According to DFT-LDA, WZ GaAs has a V/N of 22.2 A^3/atom. When GaAs (F-43m) is measured, the volume is 22.59 Å³/atom (diffraction).
At the r2SCAN+D3(BJ) level, Sn2SSe3 (P-3m1) (-1% biaxial strain in the (0001) plane) shows a V/N of 25.1 A^3/atom.
According to DFT-LDA, orthorhombic ordered GeS0.5Se0.25Te0.25 (No. 47) has a V/N of 21.0 A^3/atom.
At the GGA-PBEsol level, tetragonal BaMg2Pb2 (No. 129) shows a V/N of 29.8 A^3/atom. In experiments on it, the volume is 30.27 Å³/atom (diffraction).
According to PET-MAD-S 1.6 (machine-learned potential), tetragonal NaAuS2 (No. 141) has a V/N of 19.7 A^3/atom.
According to MACE-MPA-0 (machine-learned potential), orthorhombic AuCu2Sn (No. 38) has a V/N of 16.5 A^3/atom.
At the GFN1-xTB (tight binding) level, monoclinic ordered In0.5Ga0.375Al0.125N (No. 6) (ε_biax = +2% in the (001) plane) shows a V/N of 15.2 A^3/atom.
According to GGA-PBE, cubic LiHgP (No. 216) (ε_biax = +2% in the (111) plane) has a V/N of 20.0 A^3/atom.